Computed values

At the N12 level, Pd7Sn8 (P2/m) shows a mean density of states in a window of roughly ±0.4 eV centred on E_F of 0.391 states/eV per atom.
At the HSEsol level, In substituting for Zn in Hf3Pd3Zn2 (P63/mcm) (1 in 8) (remark: doubtful: the average over energy may be far from the value at the Fermi level itself, and can even change the other way) shows a mean density of states in a window of roughly ±0.4 eV centred on E_F of 0.488 states/eV per atom.
According to TASK, the point defect Ga_Si in TaVSi (Pnma) (site fraction 1/8) has a mean density of states in a window of roughly ±0.4 eV centred on E_F of 0.357 states/eV per atom.
At the r²SCAN+D3(BJ)-ATM level, the point defect V_Ti⁰ in Ti2Pt9Zn (P4/mmm) (calculated in a cell of 24 atoms) shows a mean density of states in a window of roughly ±0.4 eV centred on E_F of 0.675 states/eV per atom.
According to MVS, Heusler TiCo2Al (Fm-3m) has a mean density of states in a window of roughly ±0.4 eV centred on E_F of 0.436 states/eV per atom, a spin polarization near E_F of 55.64 % and a maximum atom-resolved spin moment of 0.763 μB. In the lab, TiCo2Al (Fm-3m) shows an ordered moment of 0.35 μB (for Co).
According to HSEsol, the point defect V_Ni⁰ (next to 3 Sc and 6 Sn) in ScNiSn (P-62m) (calculated in a cell of 27 atoms) has a mean density of states in a window of roughly ±0.4 eV centred on E_F of 0.322 states/eV per atom.
At the HSE06 hybrid DFT level, CaMgIn (Pnma) shows a mean density of states in a window of roughly ±0.4 eV centred on E_F of 0.500 states/eV per atom.
According to r2SCAN meta-GGA, the point defect Rh_Mo⁰ (site 3 of 3) in Mo3Rh5 (Amm2) (calculated in a cell of 32 atoms) has a mean density of states in a window of roughly ±0.4 eV centred on E_F of 0.780 states/eV per atom.
At the r2SCAN meta-GGA level, neutral antisite vanadium on the Ti sublattice (site 2 of 4) in ZrTi4VN6 (P1) (calculated in a cell of 36 atoms) shows a mean density of states in a window of roughly ±0.4 eV centred on E_F of 0.409 states/eV per atom.
According to AM05, C substituting for N (next to 2 Mg, 3 Nb and 1 Sc) in MgScNb2N4 (P2/m) (1 in 16) (remark: doubtful: the cells may differ in a second way, such as a distortion that only some of them made, so their differences needn't come from the stated change) has a mean density of states in a window of roughly ±0.4 eV centred on E_F of 0.215 states/eV per atom.
At the r2SCAN meta-GGA level, the point defect V_Si⁰ (next to 3 Ge and 1 Si) in Sn4GeSi3 (R3m) (calculated in a cell of 32 atoms) (remark: doubtful: the average over energy may be far from the value at the Fermi level itself, and can even change the other way) shows a mean density of states in a window of roughly ±0.4 eV centred on E_F of 0.204 states/eV per atom.
At the r²SCAN+SOC level, the point defect V_Ag⁰ (site 2 of 3) in Ba2Ag4Zn3Ga (P-4m2) (calculated in a cell of 30 atoms) shows a mean density of states in a window of roughly ±0.4 eV centred on E_F of 0.513 states/eV per atom.